Computed values

PBE+D3(BJ) gives In4Se3S (space group P3m1) an average electron effective mass of 0.08 m_e.

GLLB-SC gives SnSi3CGe3 (space group Cm) an average electron effective mass of 0.25 m_e.

PBEsol gives Sc2PBr (space group P4/mmm) (under 4 GPa) an average volume per atom of 17 Å³ per atom.

PET-MAD-S 1.6 (machine-learned potential) gives marcasite-type RuSb2 a bulk elastic modulus of 117 GPa.

PBEsol gives GdKO2 (space group R-3m) a magnetic moment of 1.8 μB/atom.

PET-OMat-S+D3(BJ) (machine-learned potential) gives AlBNAs (space group P-6m2) a Hill-averaged shear modulus G_H of 37.85 GPa, a Hill Young's modulus E_H of 98.39 GPa, an elastic stiffness coefficient c11 of 394.6 GPa, an elastic stiffness coefficient c12 of 155.5 GPa, an elastic stiffness coefficient c13 of 11.76 GPa and an elastic stiffness coefficient c33 of 34.20 GPa.

PET-OMAD-S (machine-learned potential) gives rock-salt ZrN (space group Fm-3m) an average volume per atom of 12 Å³ per atom. Measurements on it find a volume of 11.99 Å³/atom (diffraction).

PBE predicts that YScIn2N4 (space group Pmm2) (+1.6% uniaxial strain along [100]) has a calculated energy band gap of 1.2 eV.

PET-OMAD-S+D3(BJ) (machine-learned potential) gives rutile MgF2 a lowest optical phonon frequency at Γ (imaginary shown as negative) of -47.49 1/cm.

PBE gives anatase TiO2 (space group I41/amd) a relative energy E_rel (reference: Pnma structure) of -9.87 meV per atom.

PW91 gives AlGaIn2S6 (space group R3) (R3 configuration, 12% heteroatomic pairs) (remark: doubtful: it includes the strain energy of another functional's geometry) a ΔH_f of -0.7 eV/atom.

PBE predicts that Cu5CaO6 (space group P3m1) has a DOS near E_F (about ±0.4 eV) of 0.947 states/eV per atom, a spin polarisation near the Fermi level of -27.80 % and a maximum site-projected spin moment of 0.498 μB.

PBEsol predicts that Li2HSeCl (space group Imma) (remark: doubtful) has a b lattice parameter of 10.71 angstrom and a lattice parameter c of 5.719 angstrom.

r²SCAN predicts that Al4SiO8 (space group C2/m) (at 1.5 GPa) has a hole effective mass (harmonic mean over directions) of 6.027 m_e.

PBE gives alpha-AlF3 (space group R-3c) a lowest optical phonon frequency at Γ (imaginary shown as negative) of 67.67 1/cm, a mean clamped-ion dielectric constant of 1.946, a n_avg (long-wavelength limit, mean over directions) of 1.395 and a linear birefringence (e-ray index minus o-ray index) of 0.001. Measurements on it find a refractive index of 1.385.

r²SCAN predicts that ZrTa2HfSi4 (space group Pmm2) (biaxially strained by +2% in the (001) plane) has a longest Hf–neighbour distance in the first coordination sphere of 3.102 angstrom and an ε_⊥ (normal to the (001) plane) of -2.395 %.

SevenNet-l3i5 (machine-learned potential) predicts that Os2LiK2O6 (space group R-3) (under uniaxial strain of -2.4% in the [0001] direction) has a strain-induced change in total energy of 2.645 meV per atom and a uniaxial stress σ (positive in tension) of -2.509 GPa.

PBEsol gives HfZrNb2O8 (space group Pm) (-1.5% uniaxial strain along [001]) (remark: doubtful) a DOS near E_F (about ±0.4 eV) of 0.427 states/eV per atom.

PET-OMat-S (machine-learned potential) predicts that NiCo8Fe (space group P3m1) has a bulk elastic modulus of 136 GPa.

rev-vdW-DF2 predicts that VMo2WS8 (space group Pmm2) has a length of lattice vector a of 3.169 angstrom, a b lattice parameter of 12.15 angstrom, a lattice parameter c of 5.494 angstrom, a ρ_calc of 5.362 g/cm3 and an avg. NN distance r_NN of 2.387 angstrom.

PBEsol predicts that alpha-Al3Y ((0001) in-plane biaxial strain of -3.6%, no out-of-plane cell relaxation) has a DOS near E_F (about ±0.2 eV) of 0.430 states/eV per atom and an average in-plane stress (tensile positive) of -6.899 GPa.

LDA gives MgCdSnGeO6 (space group R3) an average electron effective mass of 0.23 m_e.

LDA predicts that hexagonal GeSb4Te7 has an average volume per atom of 30 Å³ per atom.

PBEsol predicts that Cd4SeTe3 (space group R3m) (+3% biaxial strain in the (10-10) plane, other dimensions held) has a strain-induced change in total energy of 15.74 meV per atom and an average in-plane stress (tensile positive) of 2.586 GPa.